InSbSe2Te, free-standing 2D crystal, in the BiSbSe2Te lattice by GGA-PBEsol (remark: doubtful) => E_vac − E_VBM 5.7 eV
In3GaN2As2 (P-4m2), +2% biaxial strain in the (100) plane, other dimensions held by GGA-PBEsol => density of electronic states g(E) within roughly 0.4 eV on either side of the Fermi level 0.192 states/eV per atom, elastic strain energy 8.423 meV/atom, direction-averaged in-plane stress σip (positive for tension) 3.336 GPa
hcp Ru (P63/mmc, #194) by GGA-PBE => density of electronic states g(E) within roughly 0.2 eV on either side of the Fermi level 0.838 states/eV per atom
Hg2BiBr (mercury bismuth bromide) (P3m1, #156) by PET-OMAD-S (machine-learned potential) => heat of formation -0.1 eV per atom
Sc-Gd compound ScGd (Pm-3m, #221) by r²SCAN (remark: not the ground state) => density of electronic states g(E) within roughly 0.2 eV on either side of the Fermi level 1.433 states/eV per atom, mean Fermi velocity ⟨vF⟩ 3.024 10⁵ m/s, spin polarization near the Fermi level 20.82 %, largest local spin magnetic moment μ_spin 6.930 μB
In3Ga5TeSe7 (Cm, #8) by PBE+D3(BJ) => shortest Te–neighbor distance in the first coordination shell 2.635 Å, longest Te bond length in the first coordination shell 2.791 Å
MoWO5 (molybdenum tungsten oxide) (Cmmm, #65) by GGA-PBE => density of electronic states g(E) within roughly 0.4 eV on either side of the Fermi level 0.347 states/eV per atom
wurtzite AlN (P63mc, #186), -1.5% equibiaxial strain in (0001) by PET-OMAD-S+D3(BJ) (machine-learned potential) => mean atomic volume 10 Å3/atom; vs experiment: unstrained AlN (P63mc): volume = 10.43 Å³/atom (diffraction)
Sr2TiRuO6 (strontium titanium ruthenium oxide) (I4/m, #87) by LDA (VWN) => density of electronic states g(E) within roughly 0.2 eV on either side of the Fermi level 0.566 states/eV per atom
Tl3B2Ta2NbO12 (Amm2) by r²SCAN => mean atomic volume 13 Å3/atom
Al5Co3 (Im-3m) by LDA => density of electronic states g(E) within roughly 0.2 eV on either side of the Fermi level 0.588 states/eV per atom, largest local spin magnetic moment μ_spin 0.000 μB
CsAuBr2Cl (Cm), -1% biaxial strain in the (100) plane by GGA-PBEsol => mean atomic volume 32 Å3/atom
Mg3ZnSe4 (magnesium zinc selenide) (P-6m2, #187) by GGA-PBEsol => wavenumber of the lowest-lying optical phonon at the Brillouin zone centre (negative if imaginary) -45.51 cm-1
Pb3Si3P8 (P-6, #174) by GGA-PBEsol => crystal density 4.433 g cm⁻³, ⟨dNN⟩ 2.369 Å, cell parameter a 10.54 Å, lattice parameter c 3.715 Å, average of the 4 shortest interatomic distances from the Pb site 2.686 Å
BaAlGaO3Br2 (P-62c, #190) by GGA-PBEsol => crystal density 4.927 g cm⁻³, ⟨dNN⟩ 2.184 Å, cell parameter a 5.630 Å, lattice parameter c 10.85 Å, average of the 2 shortest interatomic distances from the Br site 2.712 Å
HfTa2C3 (hafnium tantalum carbide) (C2/m, #12) by r²SCAN => mean atomic volume 12 Å3/atom
Bi2LuAlO6 (bismuth lutetium aluminum oxide) (P4/mmm, #123) by r²SCAN => heat of formation -2.0 eV per atom
CoIrSi4 (cobalt iridium silicide) (P4/mmm, #123) by MACE-MPA-0 (machine-learned potential) (remark: without LO-TO splitting) => ω_max(Γ) 356 cm-1
FeCo2Si6 (iron cobalt silicide) (P-3m1, #164), -2% uniaxial deformation along [0001] by GGA-PBEsol => average transverse strain 0.695 %
CuAu-I ordered InGaAs2 by MACE-MPA-0 (machine-learned potential) => bulk modulus K 56 GPa
CoAs (P63/mmc) by r²SCAN => mean atomic volume 13 Å3/atom; vs experiment: CoAs (Cmcm): volume = 13.43 Å³/atom (diffraction)
GeHf3O8 (Amm2, #38) by LAK (remark: doubtful: it includes the strain energy of another functional's geometry) => relative energy E_rel (reference: Pmmm ordering) -6.918 meV/atom
SiGe5N8 (Pm, #6), +1.6% equibiaxial strain in (001) by HSE06@PBE => calculated direct gap Eg,dir 3.840 eV
LiAsO2 (P4mm, #99) by LDA (remark: doubtful) => reciprocal of the direction-averaged inverse hole effective mass 1.091 m_0